Calculated properties

* SnGeSb2Te5 in R3m: r2SCAN+rVV10 (remark: without LO-TO splitting) highest phonon wavenumber at q = 0 (without LO–TO splitting) 175 cm-1
* TaCu3 in Fm-3m: DFT-r2SCAN density of states within about 0.2 eV of the Fermi energy 0.347 states/eV per atom, Fermi velocity averaged over the Fermi surface 4.740 10⁵ m/s, direction-averaged Drude plasma frequency 4.133 eV, direction-averaged ρλ 15.09 10⁻¹⁶ Ω m²
* magnesium metasilicate in R32: GW (G0W0@r2SCAN) theoretical direct band gap 8.529 eV [expt.: MgSiO3 (enstatite, Pbca): band gap 8.8 eV (300 K, normal-incidence specular reflectance)]
* yttrium nickel borocarbide in I4/mmm, (100) plane strained biaxially by +2.4%: DFT-r2SCAN room-temperature resistivity 41.1 micro-ohm cm [expt.: unstrained YNi2B2C (I4/mmm): resistivity 50 μΩ cm (polycrystal, 300 K, four-probe)]